Calculated properties

Compound & Symmetry & System & Theory & Remark & Result & observed \\
\hline
RbRuO₃ & P2₁/c, No. 14 & constrained to the KRuO₃ lattice & HSE06 hybrid DFT & doubtful & largest spin moment on one atom 0.654 μB & - \\
chalcopyrite MgGeP₂ & - & +3% (001) biaxial strain & HSE06 hybrid DFT & - & lattice constant a 5.926 Å; lattice constant c 10.16 Å; density 2.957 g/cm³; mean distance to the nearest neighbour 2.395 Å; shortest distance from Ge to its first shell of neighbours 2.335 Å; longest distance from Ge to its first shell of neighbours 2.335 Å & unstrained MgGeP2 (sphalerite, F-43m): density = 2.92 g/cm³ (298 K, X-ray) \\
MgCd₂Zn₃S₆ & P3m1, No. 156 & +1% (112̄0) biaxial strain & evGW@r²SCAN & - & computed smallest direct gap 2.959 eV & - \\
Ta₄W₂Mo₃ & P3̄m1, No. 164 & - & PET-OMAD-S (machine-learned potential) & - & shear modulus (Hill average) 76.11 GPa; Young's modulus (Hill average) 205.5 GPa; elastic constant C11 325.8 GPa; elastic constant C12 178.4 GPa; elastic constant C13 183.4 GPa; elastic constant C33 317.9 GPa & - \\
TiAlTa₂O₈ & P2, No. 3 & - & MACE-MPA-0 (machine-learned potential) & - & lowest optical phonon at the zone centre (negative if imaginary) 82.07 cm⁻¹ & - \\
Ca₃SiO & Imma, No. 74 & under uniaxial strain of -1% in the [100] direction & HSE06 hybrid DFT & - & lattice constant a 6.587 Å; lattice constant b 9.427 Å; lattice constant c 6.690 Å; density 2.627 g/cm³; mean distance to the nearest neighbour 2.505 Å; shortest distance from Si to its first shell of neighbours 3.093 Å & Ca3SiO (Imma): a = 6.668, b = 9.43, c = 6.668 Å (single crystal, 295 K, single-crystal XRD, on the paper's own axes) \\
MnRhAs & P6̄2m, No. 189 & all spins aligned parallel & PBEsol+SOC & - & net magnetic moment 1.1 μB per atom & - \\
FeSbO₄ & I4₁md, No. 109 & -2.4% (001) biaxial strain & HSE03 & - & net magnetic moment 0.0 μB per atom & - \\
In₅GaP₂As₄ & P4mm, No. 99 & pressurized to 1.5 GPa & DFT (PBEsol) & - & density of states within about 0.4 eV of the Fermi level 0.471 states/eV per atom & - \\
TiMo₃ & R3̄m, No. 166 & +3% (112̄0) biaxial strain & r2SCAN meta-GGA & - & volume 16 Å³ per atom & - \\
ordered Ga₀.₈Al₀.₂Sb & Cm, No. 8 & -1.6% (112̄0) biaxial strain & r2SCAN meta-GGA & - & volume 28 Å³ per atom & - \\
TaTiRu₂ & Pmma, No. 51 & +0.5% (010) biaxial strain & PET-MAD-S 1.6 (machine-learned potential) & - & energy relative to the unstrained cell 0.741 meV/atom; mean in-plane stress, positive in tension 1.524 GPa & - \\
Fe₆Co & R3̄m, No. 166 & pressurized to 1.5 GPa & r2SCAN meta-GGA & - & net magnetic moment 2.4 μB per atom & - \\
Ba₃SrFe₂Se₉ & P3m1, No. 156 & - & DFT (PBEsol) & not the ground state; without LO-TO splitting & highest zone-center phonon frequency 214 cm⁻¹ & - \\
Fe2Ni7 & P-62m & - & r2SCAN meta-GGA & - & net magnetic moment 1.2 μB per atom & - \\
GeSi₅ & P2/c, No. 13 & +3% (001) biaxial strain & DFT (PBEsol) & - & energy relative to the unstrained cell 17.54 meV/atom; mean in-plane stress, positive in tension 4.346 GPa & - \\